First-principles data

crystal, symmetry, system, method, remark, result, experiment
chalcopyrite CuGaS2, I-42d, temperature: 300, PBEsol, -, lattice thermal conductivity along c at 300 K by the Boltzmann equation in PBEsol 15.69 W/(m K), thermal conductivity 9.3 W/(m K) (295 K)
ScBC, #194, -, r2SCAN, -, formation energy -0.66 eV per atom, -
(112) Nb2CuSi2 surface, #12, -, r2SCAN+rVV10, -, surface energy 2.13 J/m², -
Ni2AlP, #14, -, r2SCAN, -, density 5.97 g/cm³; energy above competing phases 48 meV/atom; cohesive energy 4.63 eV/atom; states at Fermi level 0.28 per eV per atom, -
(010) Cu2SiTe2Se surface, #36, -, r2SCAN+rVV10, -, surface energy 0.41 J/m², -
Y2Fe2Si2C, C2/m, -, "Meep, on r2SCAN", -, wire-grid extinction ratio at 248 nm 31.5 dB; wire-grid transmittance at 248 nm 44 %, -
Cu2NiSiO5, #12, -, HSE06, without scattering by spins, lattice thermal conductivity along a at 300 K by the Boltzmann equation in HSE06 5.27 W/(m K); lattice thermal conductivity along b at 300 K by the Boltzmann equation in HSE06 4.29 W/(m K); lattice thermal conductivity along c at 300 K by the Boltzmann equation in HSE06 7.07 W/(m K); mean lattice thermal conductivity with one isotope of each element at 300 K by the Boltzmann equation in HSE06 4.96 W/(m K); lattice thermal conductivity in its best direction at 300 K by the Boltzmann equation in HSE06 7.42 W/(m K), -
Ga8BiAs7, #216, -, HSE06, -, formation energy -0.37 eV per atom, -
Zn3Mo2O8(TeO3), #12, -, r2SCAN+U, -, bulk modulus 98 GPa, -
Ti2VTe4, C2/m, -, r2SCAN+rVV10, -, largest atomic moment 2.37 μB; magnetisation 0.07 T; size of the spin polarisation at Fermi level 89 %, -
InCrTeO6, #150, -, HSE06, -, calculated band gap 3.41 eV, -
Zn2GeO4, #148, -, HSE06, -, calculated band gap 4.07 eV, band gap 4.68 eV
Mg2CdTeS2, #36, -, r2SCAN+rVV10, -, net magnetic moment 0.00 μB per atom, -
Ca3Ga2Ge4O14, #5, -, r2SCAN, -, lattice thermal conductivity along a at 300 K by the Boltzmann equation in r2SCAN 1.32 W/(m K); lattice thermal conductivity along b at 300 K by the Boltzmann equation in r2SCAN 1.23 W/(m K); lattice thermal conductivity along c at 300 K by the Boltzmann equation in r2SCAN 1.58 W/(m K); free path beyond which half of the heat is carried at 300 K by the Boltzmann equation in r2SCAN 1.8 nm; mean lattice thermal conductivity with one isotope of each element at 300 K by the Boltzmann equation in r2SCAN 1.38 W/(m K); share of the heat-carrying phonons' scattering that is by four-phonon collisions at 300 K by the Boltzmann equation in r2SCAN 29.6 %, -
Zr6MnBi2, #189, -, r2SCAN+rVV10, -, ratio of the second-greatest to the greatest of the three principal plasma energies 0.36; share of sunlight that a flat surface absorbs 46 %; transmittance of daylight through a film 10 nm thick 24 %; plasmonic quality −ε1/ε2 at 633 nm 0.00; reflectance at 633 nm 53 %; contrast of the reflectance between polarisations at 633 nm 3 points, -
Zn5Te4S, #156, -, DD-RSH-CAM with spin-orbit coupling, -, calculated excess of the least direct gap over the band gap by DD-RSH-CAM 0.00 eV, -
(221) Hf2CuSi2 surface, #127, -, r2SCAN, -, surface energy 1.88 J/m², -
Ti2ZnB2, #65, -, r2SCAN, -, shear modulus 153 GPa; Young's modulus 356 GPa, -
(11-1) PtSi3P2 surface, #1, -, r2SCAN, may be polar, surface energy 1.38 J/m², -
Cu3SI2, #44, -, r2SCAN, -, net magnetic moment 0.00 μB per atom, -
Zn2PtO4, #74, -, "HSE06 with spin-orbit coupling, on the junction's k-mesh", -, "calculated band gap of the junction's crystal, with spin-orbit coupling 2.45 eV", -
C14 ZrAl2, -, -, r2SCAN, -, net magnetic moment 0.00 μB per atom, -
Cu2ZnSiTeSe3, #1, -, HSE06, -, calculated least direct gap 1.81 eV; calculated band gap with spin-orbit coupling 1.70 eV; density 5.32 g/cm³; energy above competing phases 10 meV/atom, -
C54 TiGe2, -, -, r2SCAN, -, density 6.76 g/cm³; energy above competing phases 48 meV/atom; cohesive energy 4.54 eV/atom; states at Fermi level 0.33 per eV per atom, "density 6.69 g/cm³ (TiSi2 type, X-ray)"